Simulation summary

## Zr3Ti6CN2 [C2/m]
TM results
calculated E_gap: 0.00 eV

## Be₂MgS₂Se₂Zn [P2, No. 3]
HSE06 results
calculated E_gap: 3.63 eV

## fluorite-type F₂Hg
HSE06 results
calculated E_gap: 2.63 eV

## ordered SrSe₀.₅Te₀.₅ [P4/mmm, No. 123]
LDA+SOC results
calculated E_gap: 1.53 eV

## NiSi [P4/nmm]
OFR2 results
calculated E_gap: 0.00 eV
measured: NiSi (Pnma): band gap = 0 eV (a metal, no gap)

## C₅Ge₁₁ [P3m1, No. 156]
HISS results
calculated E_gap: 0.00 eV

## ordered InAs₀.₈Sb₀.₂ [I4̄m2, No. 119]
HSE06 results
calculated E_gap: 0.21 eV

## Cl₄CuSc [I4̄, No. 82]
evGW0@PBEsol results
calculated E_gap: 5.35 eV

## InAlO3 [Pm-3m], on the lattice of LaAlO3
HSE06 results
calculated E_gap: 0.00 eV

## chalcopyrite BCuS₂, (110)-plane biaxial strain: +1%
HSE03 results
calculated E_gap: 2.62 eV
measured: unstrained BCuS2 (I-42d): band gap = 3.61 eV (powder, UV-Vis diffuse reflectance)

## AlBAs2 [R3m]
CAM-B3LYP results
calculated E_gap: 4.09 eV

## Ag2CdPbS4 [I-42m]
MN15-L results
calculated E_gap: 0.00 eV